Computed values

We ran DFT (r2SCAN) on the (151) surface of YGeSi (Cmcm) and found that its work function φ is 3.44 eV.
When the (10-10) face of hexagonal AlZr3N2 (P6_3/mmc) is calculated with the study of adsorption in HSE06+D4 (starting from r2SCAN's structures), the CO adsorption energy (HSE06+D4) is -1.94 eV.
We ran r2SCAN+rVV10 on the (107) surface of Ba2Cd (I4/mmm) and found that its work function φ is 2.50 eV.
When ScHf6N8 (Fm-3m) is calculated with DFT (r2SCAN), the D_calc is 11.32 g/cm³, the energy above the convex hull of competing phases is 28 meV atom⁻¹, the cohesive energy is 7.34 eV atom⁻¹ and the density of states at the Fermi energy is 0.12 per eV per atom.
When tetragonal NbCuGa2 (P4/mmm) is calculated with r2SCAN+rVV10, the elongation of the equilibrium crystal shape is 1.12, the degree of flatness of the equilibrium particle shape is 1, the Wulff area ratio A_{hkl}/A_total for the dominant form is 41 %, the Wulff-averaged surface energy is 2.018 J/m2, the ΔE_f (5 nm particle) is -0.103 eV atom⁻¹ and the degree of sphericity of the equilibrium crystal habit is 0.96.
When the (102) face of tetragonal MnFe4SiB2 (I4/mcm) is calculated with DFT (r2SCAN), the work function φ is 4.54 eV.
We ran DFT (r2SCAN) on CaMg2Cu2 (Cmmm) and found that its total magnetic moment per atom is 0.00 μ_B/atom.
We ran DFT (r2SCAN) on Ba6Sc2Ga4O15 (Cc) and found that its D_calc is 5.79 g/cm³, its energy above the convex hull of competing phases is 84 meV atom⁻¹ and its cohesive energy is 5.55 eV atom⁻¹.
We ran r2SCAN+rVV10 on the (01-12) face of delafossite copper tantalum nitride (remark: the crystal distorts in a learned potential) and found that its semilocal electron affinity χ = E_vac − E_C is 4.37 eV and its semi-local DFT ionization potential (IP) is 5.08 eV.
We ran r2SCAN+rVV10 on tetragonal CeSbS (P4/nmm) and found that its computed E_gap is 0.00 eV.
We ran DFT (r2SCAN) on orthorhombic CaCu2O3 (Pmmn) and found that its D_calc is 4.89 g/cm³, its energy above the convex hull of competing phases is 36 meV atom⁻¹ and its cohesive energy is 4.63 eV atom⁻¹.
When the (01-12) face of rhombohedral Hf3Co8Ga (R3m) is calculated with DFT (r2SCAN) (remark: on the HfGa side of (01−12), with the saddle 0.88 eV below the gas), the r2SCAN activation energy for H2O dissociation from the gas phase is 0.00 eV.
We ran r2SCAN+rVV10 on monoclinic Ni(SCN)2 (nickel thiocyanate) (C2/m) and found that its compression modulus is 30 GPa. When it is measured, the bulk modulus is 15.6 GPa (295 K, neutron powder diffraction to 6.7 kbar).
When tetragonal CaB4 (calcium tetraboride) (P4/mbm) is calculated with DFT (r2SCAN) (remark: −0.85 eV and −1.05 eV on other faces), the hydrogen adsorption energy calculated with the r²SCAN functional is -1.81 eV.
We ran DFT (r2SCAN) on tetragonal Pt5GaP (P4/mmm) and found that its formation energy per atom is -0.50 eV atom⁻¹.
We ran DFT (r2SCAN) on TiIn31P32 (P-43m) (remark: the magnetic order is undecided) and found that its total magnetic moment per atom is 0.02 μ_B/atom.
We ran r2SCAN+rVV10 on monoclinic CuC6O4N6H4 (C2/m) and found that its D_calc is 1.95 g/cm³, its energy above the convex hull of competing phases is 557 meV atom⁻¹ and its cohesive energy is 4.75 eV atom⁻¹.
When interstitial N in Ni2Pt3 (P-1) is calculated with DFT (r2SCAN), the E_b of one added N atom is -1.31 eV, the change in cell volume induced by one extra nitrogen atom is 7.9 Å³ and the N-induced change in net cell magnetic moment (one atom added) is -3.15 Bohr magnetons.
We ran DFT (r2SCAN) on the (110) face of tetragonal Y3Si6N11 (P4bm) and found that its γ_surf is 2.48 J/m2.
When cubic Gd3Cu3Sb4 (I-43d) is calculated with DFT (r2SCAN) (remark: the magnetic order is undecided), the maximum local magnetic moment is 7.06 Bohr magnetons, the magnetisation μ_0M is 0.37 T and the lowest energy among non-FM spin configurations, referenced to FM is -8 meV per magnetic atom.
We ran DFT (r2SCAN) on orthorhombic RbPtSi (Cmce) and found that its computed E_gap is 0.00 eV.
When the (021) surface of NbSb3O7 (C2221) is calculated with DFT (r2SCAN) (remark: perhaps lowered by a distortion), the γ_surf is 0.05 J/m2.
When the (110) face of cubic Mg4Al6O12S (I-43m) is calculated with DFT (r2SCAN), the γ_surf is 1.64 J/m2.
When orthorhombic TiCuAl (Amm2) is calculated with DFT (r2SCAN), the formation energy per atom is -0.37 eV atom⁻¹.
When the (100) face of monoclinic Ba5Ga4Se10 (C2) is calculated with DFT (r2SCAN), the γ_surf is 0.42 J/m2.
When Ni2TiSi (Pnma) is calculated with DFT (r2SCAN), the shear elastic modulus is 85 GPa and the E-modulus is 222 GPa.
We ran G0W0 from r2SCAN, with the vacuum from r2SCAN on the (100) face of olivine-type CaMgGeO4 and found that its E_vac − E_CBM (G0W0, most stable face) is -0.86 eV and its ionisation energy of the most stable surface (G₀W₀) is 5.92 eV.
When monoclinic CuCdAlS3 (Cm) is calculated with DFT (r2SCAN), the ion-clamped dielectric constant (r²SCAN) is 6.07.
We ran r2SCAN+rVV10 on the (100) face of orthorhombic Pd4Cu3Sb (Pmma) and found that its γ_surf is 1.54 J/m2.
When tetragonal CoNiSi4 (P4/mmm) is calculated with DFT (LDA), the formation energy per atom is -0.58 eV atom⁻¹.
We ran DFT (r2SCAN) on triclinic Ca16Sn15AsO48 (P-1) and found that its maximum local magnetic moment is 0.16 Bohr magnetons, its magnetisation μ_0M is 0.00 T and its lowest energy among non-FM spin configurations, referenced to FM is -6 meV per magnetic atom.
We ran DFT (r2SCAN) on monoclinic SrCoRuO5 (P2_1/c) and found that its formation energy per atom is -1.72 eV atom⁻¹.